First-principles data

Ti2Mn2Ni2GaAl (P-4m2)
functional: LDA
remark: without LO-TO splitting
highest-frequency Γ mode without LO–TO splitting: 379 1/cm

Si2CO6 (C2, monoclinic), (001) biaxial strain, ε = +1.5%
functional: PBEsol
remark: without LO-TO splitting
highest-frequency Γ mode without LO–TO splitting: 1160 1/cm

ordered Ga0.5Al0.5As (P-4m2, tetragonal), shear strain of +1.8% between the [100] and [001] directions
functional: PBEsol
remark: without LO-TO splitting
highest-frequency Γ mode without LO–TO splitting: 384 1/cm

SrY4Ag5 (P4/mmm, tetragonal)
functional: PBEsol
remark: without LO-TO splitting
highest-frequency Γ mode without LO–TO splitting: 154 1/cm

Pt4Zn3Al (I4/mmm, tetragonal)
functional: HSE06
remark: without LO-TO splitting
highest-frequency Γ mode without LO–TO splitting: 305 1/cm

SrMoNO2 (P4/mmm, tetragonal)
functional: PET-OMAD-S (machine-learned potential)
remark: without LO-TO splitting
highest-frequency Γ mode without LO–TO splitting: 623 1/cm

K4NiPtSe4 (Cm, monoclinic)
functional: SevenNet-l3i5 (machine-learned potential)
remark: without LO-TO splitting
highest-frequency Γ mode without LO–TO splitting: 220 1/cm

C6H6N2OS2 (P2_1, monoclinic)
functional: r2SCAN+D3(BJ)
remark: without LO-TO splitting
highest-frequency Γ mode without LO–TO splitting: 3543 1/cm

Hf4ZrMn5 (P4/mmm)
functional: PET-OMat-S (machine-learned potential)
remark: without LO-TO splitting
highest-frequency Γ mode without LO–TO splitting: 195 1/cm

CoRhAs2 (Pmc2_1, orthorhombic)
functional: PBEsol
remark: without LO-TO splitting
highest-frequency Γ mode without LO–TO splitting: 285 1/cm

Zn2SbV3O8 (R-3m, rhombohedral)
functional: PET-OMat-S (machine-learned potential)
remark: not the ground state; without LO-TO splitting
highest-frequency Γ mode without LO–TO splitting: 580 1/cm

Rb2SiH6 (Fm-3m, cubic)
functional: PBEsol
remark: without LO-TO splitting
highest-frequency Γ mode without LO–TO splitting: 1747 1/cm
measured: highest zone-centre phonon 1742 cm⁻¹ (powder, Raman)

D022 NbAl3
functional: PBEsol
remark: without LO-TO splitting
highest-frequency Γ mode without LO–TO splitting: 361 1/cm

C30H32N2O2 (P-1), at 4 GPa
functional: rVV10
remark: doubtful: the cell isn't fully relaxed; without LO-TO splitting
highest-frequency Γ mode without LO–TO splitting: 3135 1/cm

AgCu3 (Pmmn, orthorhombic)
functional: EAM (force field)
remark: without LO-TO splitting
highest-frequency Γ mode without LO–TO splitting: 242 1/cm

WTi5ZrN7 (R3m, rhombohedral)
functional: SevenNet-l3i5 (machine-learned potential)
remark: without LO-TO splitting
highest-frequency Γ mode without LO–TO splitting: 595 1/cm

Co4PdCu (P-6, hexagonal)
functional: PBEsol
remark: without LO-TO splitting
highest-frequency Γ mode without LO–TO splitting: 284 1/cm

CoTiN2 (P3m1, trigonal)
functional: PBEsol
remark: without LO-TO splitting
highest-frequency Γ mode without LO–TO splitting: 638 1/cm

MnRu2In3 (P4/mmm, tetragonal)
functional: r2SCAN
remark: without LO-TO splitting
highest-frequency Γ mode without LO–TO splitting: 203 1/cm

MgCd2Zn6 (C2/m, monoclinic)
functional: SevenNet-0 (machine-learned potential)
remark: without LO-TO splitting
highest-frequency Γ mode without LO–TO splitting: 206 1/cm

SnF4 (C2/c, monoclinic), at a pressure of 4 GPa
functional: PET-OMat-S+D3(BJ) (machine-learned potential)
remark: without LO-TO splitting
highest-frequency Γ mode without LO–TO splitting: 521 1/cm

PtAgCu6 (P4/mmm, tetragonal)
functional: SevenNet-0 (machine-learned potential)
remark: without LO-TO splitting
highest-frequency Γ mode without LO–TO splitting: 209 1/cm

C7H10O5 (P21), at 2 GPa
functional: rVV10
remark: without LO-TO splitting
highest-frequency Γ mode without LO–TO splitting: 3140 1/cm

MoW6Al (P4/mmm, tetragonal)
functional: EAM (force field)
remark: without LO-TO splitting
highest-frequency Γ mode without LO–TO splitting: 306 1/cm